Computed values

r2SCAN+rVV10 predicts that tetragonal CuAu2Zn (P4mm) has a density of states within about 0.2 eV of the Fermi level of 0.253 states/eV per atom and a mean Fermi velocity of 11.96 10⁵ m/s.

SevenNet-l3i5 (machine-learned potential) gives hexagonal Ti2RhPtSi2 (P-6m2) (remark: doubtful: it relaxed to a cell whose proportions differ from the given one's by over 8%; without LO-TO splitting) a highest zone-center phonon of 365 cm-1.

rev-vdW-DF2 predicts that orthorhombic Ti6HfNb2In3 (Cmmm) (-2.4% biaxial strain in the (001) plane) has a density of states within about 0.4 eV of the Fermi level of 1.149 states/eV per atom.

TASK gives rhombohedral carbon dioxide (CO2) (R-3m) (at 6 GPa) a computed smallest direct gap of 9.113 eV.

PET-MAD-S 1.6 (machine-learned potential) gives monoclinic K2CdThTe4 (P2/m) a formation energy of -1.23 eV/atom.

AM05 predicts that tetragonal HfGeTe (P4/nmm) has a density of states within about 0.2 eV of the Fermi level of 0.196 states/eV per atom.

LDA gives trigonal HfNb3C2N2 (P3m1) (remark: doubtful: it includes the strain energy of another functional's geometry) a formation energy of -0.86 eV/atom.

GGA-PBEsol gives orthorhombic ordered Sr0.5Ca0.5Ge (Amm2) a density of states within about 0.4 eV of the Fermi level of 0.416 states/eV per atom, a highest zone-centre vibration of the computed cell of 206.4 cm⁻¹ and an energy of mixing from SrGe and CaGe in the Cmcm structure of 10.91 meV/atom.

GGA-PBEsol gives tetragonal La2Pt (I4/mcm) a volume of 27.9 Å³/atom.

As measured, unstrained Ag2ZnSiO4 (Pc) has a volume of 12.98 Å³/atom (diffraction). HSE12 gives monoclinic Ag2ZnSiO4 (Pc) (-1% uniaxial strain along [001]) a volume of 13.1 Å³/atom.

In the lab, unstrained ScAlO3 (Pnma) shows a volume of 9.30 Å³/atom (293 K, diffraction). LDA predicts that monoclinic scandium aluminate (ScAlO3) (P21/m) (+1.5% biaxial strain in the (100) plane) has a volume of 11.6 Å³/atom.

Stillinger-Weber (force field) gives coloradoite (mercury telluride) (+1.5% biaxial strain in the (110) plane, other dimensions held) an energy relative to the unstrained cell of 4.402 meV/atom and a mean in-plane stress, positive in tension of 1.359 GPa.